Calculated properties

Q: What does DFT-PBEsol give for trigonal PtCuAl in P3m1?
A: The elastic tensor component C33 is 309.9 GPa, the elastic tensor component C44 is 61.12 GPa, the free-carrier plasma energy averaged over all directions is 6.989 eV, the free-carrier plasma energy in the ab plane is 6.611 eV, the c-axis Drude plasma frequency is 7.689 eV and the direction-averaged resistivity scaling figure of merit (ρ0λ) is 8.159 10⁻¹⁶ Ω m².

Q: What does DFT-PBEsol give for RuCo2Ni2Si10 in R3m (+3.6% biaxial strain in the (0001) plane)?
A: The unit cell dimension a is 3.917 Å, the c lattice constant is 46.24 Å, the mass per unit volume is 5.004 g/cm3, the mean distance to the closest neighbouring atom is 2.319 Å, the shortest Co–neighbor distance in the first coordination shell is 2.241 Å and the maximum distance from Co to its first-shell neighbors is 2.374 Å.

Task: estimate the PBE+D3(BJ) result for α-Bi2Se3 (biaxial ε∥ = -0.8%, (0001) plane) (remark: without LO-TO splitting).
Answer: highest Γ-point phonon frequency 181 1/cm
As measured, unstrained Bi2Se3 (R-3m) has a highest zone-centre phonon of 172.5 cm⁻¹ (Raman).

Q: What does DFT-PBEsol give for Hf3N4 in Fd-3m?
A: The mass per unit volume is 10.76 g/cm3, the mean distance to the closest neighbouring atom is 2.103 Å, the unit cell dimension a is 9.004 Å and the average distance from the Hf site to its first coordination shell is 2.155 Å.
Experiment gives Hf3N4 (cubic (c-Hf3N4), I-43d) a density of 13.06 g/cm³.

Q: What does DFT-PBEsol give for monoclinic LaCuS2 in P2_1/c (uniaxial strain ∥ [010]: -1%)?
A: The unit cell dimension a is 6.534 Å, the length of lattice vector b is 7.163 Å, the c lattice constant is 6.851 Å, the mass per unit volume is 5.577 g/cm3, the mean distance to the closest neighbouring atom is 2.446 Å and the shortest La–neighbor distance in the first coordination shell is 2.835 Å.
Experimentally, LaCuS2 (P21/c) has a = 6.619, b = 7.31, c = 6.926 Å (diffraction, on the paper's own axes). Experimentally, unstrained LaCuS2 (monoclinic, P21/c) has a density of 5.29 g/cm³ (single crystal, directly measured density).

Task: estimate the PET-OMAD-S (machine-learned potential) result for rhombohedral Zr3Si3N8 in R3.
Answer: lowest optical phonon frequency at Γ (imaginary shown as negative) 114.6 1/cm

Task: estimate the DFT-PBEsol result for trigonal Zn2SSe in P3m1 (at p = 1 GPa).
Answer: lowest optical phonon frequency at Γ (imaginary shown as negative) 59.10 1/cm and mean high-frequency relative permittivity 6.592

Q: What does DFT-PBE give for tetragonal KInTi2O6 in I-42m (at p = 4 GPa)?
A: The harmonic mean of the directional hole effective masses is 1.288 m₀.

Task: estimate the PET-MAD-S 1.6 (machine-learned potential) result for monoclinic SnSi4CGe4 in Cm (biaxial ε∥ = +1.6%, (001) plane).
Answer: elastic strain energy 5.199 meV per atom and average of the two in-plane principal stresses (tension taken as positive) 2.599 GPa

Task: estimate the DFT-PBE result for Ba2Zr2N3F3 in P4mm (-1% biaxial strain in the (001) plane).
Answer: mean atomic volume 17 Å^3/atom

Task: estimate the PET-OMat-S (machine-learned potential) result for monoclinic TaVO5 in C2/m (biaxial ε∥ = -1%, (001) plane).
Answer: mean atomic volume 17 Å^3/atom
In the lab, unstrained TaVO5 (Pnma) shows a volume of 16.19 Å³/atom (diffraction).

Q: What does DFT (LDA) give for InTe in Fm-3m (+0.5% biaxial strain in the (001) plane) (remark: without LO-TO splitting)?
A: The highest Γ-point phonon frequency is 98 1/cm.